Calculated properties

Crystal & Symmetry & Case & Functional & Result & expt. \\
\hline
InN₃W & Pmc2₁ & +3% equibiaxial strain in (001) & HSE06+BSE & median energy of the optical transitions 4.357 eV & - \\
ordered PbSn₂Se₂.₅Te₀.₅ & P3m1 & - & HSEsol & theoretical band gap 0.32 eV & - \\
Sn2H2Cl4 & P21/c & +2% biaxial strain in the (001) plane & vdW-DF3-opt1 & theoretical band gap 3.13 eV & - \\
Au₆In₂Sn & C2/m & - & r²SCAN+SOC & theoretical band gap 0.00 eV & - \\
silicon tetraiodide & I4̄3m & - & r²SCAN+D4 & volume 50.3 Å³ per atom & SiI4 (Pa-3): volume 42.98 Å³/atom (diffraction) \\
LiPdPt₄Sb & P4/mmm & - & PET-MAD-S 1.6 (machine-learned potential) & shear modulus (Hill average) 63.82 GPa; Young's modulus (Hill average) 168.3 GPa; elastic constant C11 228.7 GPa; elastic constant C12 128.4 GPa; elastic constant C13 118.3 GPa; elastic constant C33 208.2 GPa & - \\
87R-silicon carbide & - & -1.5% uniaxial strain parallel to [11̄00] & GFN1-xTB (tight binding) & theoretical smallest direct gap 2.980 eV & unstrained SiC (cubic, F-43m): smallest direct gap 6.0 eV (300 K) \\
chalcopyrite magnesium silicon arsenide & I4̄2d & - & HSE06 & theoretical band gap 1.85 eV & band gap 1.83 eV \\
silicon diselenide & P2₁/c & -2% uniaxial strain parallel to [010] & HSE06 & lattice constant a 7.929 Å; lattice constant b 7.843 Å; lattice constant c 15.99 Å; density 3.805 g/cm³; mean distance to the nearest neighbour 2.281 Å; shortest distance from Se to its first shell of neighbours 2.276 Å & unstrained SiSe2 (phase not stated): density 3.665 g/cm³ \\
SrCaNI & P-6m2 & - & HSE06 & transverse speed of sound in a polycrystal 2.567 km/s; elastic Debye temperature 290.8 K & - \\
MgSnS2 & Pmmm & - & PET-OMat-S (machine-learned potential) & formation energy -0.86 eV per atom & - \\
Hf₂IrSi₂ & C2/m & external pressure of 8 GPa & PBEsol & volume 15.6 Å³ per atom & - \\
CTe2 & P42/mnm & - & rev-vdW-DF2 & theoretical band gap 0.50 eV & - \\
WNb6 & C2/m & - & PET-OMAD-S (machine-learned potential) & volume 17.2 Å³ per atom & - \\
NiRh₂Ru₇ & P3m1 & -4.5% equibiaxial strain in (0001) & PBEsol & volume 12.3 Å³ per atom & - \\
HfInS₂ & R3̄m & - & PET-OMat-S (machine-learned potential) & elastic constant C44 3.06 GPa; Poisson's ratio (Hill average) 0.345 & - \\